{"compound": "tetragonal BaPtSi3", "space_group": "I4mm, #107", "system": "Ir_Pt defect, 1 in every 5 substituted", "method": "DFT (PBEsol)", "substitution energy E_sub [eV]": 0.4}
{"compound": "CoIr2", "space_group": "C2/c", "system": "(001) surface, 10.8 Å film", "method": "r2SCAN meta-GGA", "net magnetic moment μ [μ_B/atom]": 0.7}
{"compound": "WZ AlAs", "method": "HSE06 hybrid DFT", "theoretical largest energy gap near the Fermi level [eV]": 2.567, "theoretical energy separation between the highest filled and lowest empty states [eV]": 2.567, "experiment": "AlAs (F-43m): band gap = 2.16 eV"}
{"compound": "Bi4S4I3Cl", "space_group": "Pm", "method": "SevenNet-0+D3(BJ) (machine-learned potential)", "modulus of rigidity (Hill average) [GPa]": 9.15, "E_Hill [GPa]": 24.15, "ω_max(Γ) of the simulation cell [cm-1]": 269.0, "energy relative to the composition-weighted average of BiSCl and BiSI in their Pnma forms [meV/atom]": 6.652, "νH": 0.320, "longitudinal sound speed in the polycrystalline material [km/s]": 2.280}
{"compound": "Mo4Se4TeS3", "system": "sheet", "method": "DFT (PBEsol)", "remark": "doubtful", "ionization potential (IP) [eV]": 5.3}
{"compound": "zincblende SiC", "system": "N_C defect, 1 in every 16 substituted", "method": "PBE0", "theoretical largest energy gap near the Fermi level [eV]": 1.858, "theoretical energy separation between the highest filled and lowest empty states [eV]": 0.000, "experiment": "undoped SiC (3C, F-43m): band gap = 2.4 eV (300 K)"}
{"compound": "GaTeCl", "space_group": "Pnnm", "system": "sheet, 2 layers", "method": "r2SCAN+D3(BJ)-ATM", "cleaving energy [J/m^2]": 0.2}
{"compound": "ferroelectric orthorhombic ZrO2 (1 0 0)", "system": "5.3-Å-thick slab", "method": "DFT (PBEsol)", "conduction band minimum below the vacuum level [eV]": 3.6, "experiment": "ZrO2 (phase not stated): electron affinity = 2.4 eV"}
{"compound": "triclinic Ge4HfSn2SiO16", "space_group": "P1, #1", "method": "DFT (PBE)", "hole effective mass (harmonic mean over directions) [mₑ]": 4.636}
{"compound": "rhombohedral Sb2Se2Te", "space_group": "R3m, #160", "system": "freestanding sheet, layer number N = 1", "method": "PBE0@PBE", "remark": "doubtful", "conduction band minimum below the vacuum level [eV]": 4.3}
{"compound": "trigonal GaAl2Sb3 (11-20)", "space_group": "P3m1, #156", "system": "8.8-Å-thick slab", "method": "DFT (PBEsol)", "ionization potential (IP) [eV]": 4.7}
{"compound": "trigonal LaAl2Ge2", "space_group": "P-3m1, #164", "system": "Sb_Ge defect, 1 in every 12 substituted", "method": "DFT (PBE)", "substitution energy E_sub [eV]": 0.4}
{"compound": "triclinic Mg3ZnSi4N8", "space_group": "P1, #1", "method": "PET-MAD-S 1.6 (machine-learned potential)", "atomic volume [Å³ per atom]": 11}
{"compound": "monoclinic RbBSe3 (0 0 1)", "space_group": "P2_1/c, #14", "system": "8.9-Å-thick slab", "method": "DFT (PBEsol)", "surface energy γ [J/m^2]": 0.3}
{"compound": "NiGe", "system": "(010) surface slab, ca. 10 Å thick, outermost nickel exchanged for cobalt", "method": "DFT-LDA", "net magnetic moment μ [μ_B/atom]": 0.0}
{"compound": "trigonal Al2NP (11-20)", "space_group": "P3m1, #156", "system": "5.2-Å-thick slab", "method": "SCAN", "conduction band minimum below the vacuum level [eV]": 3.8}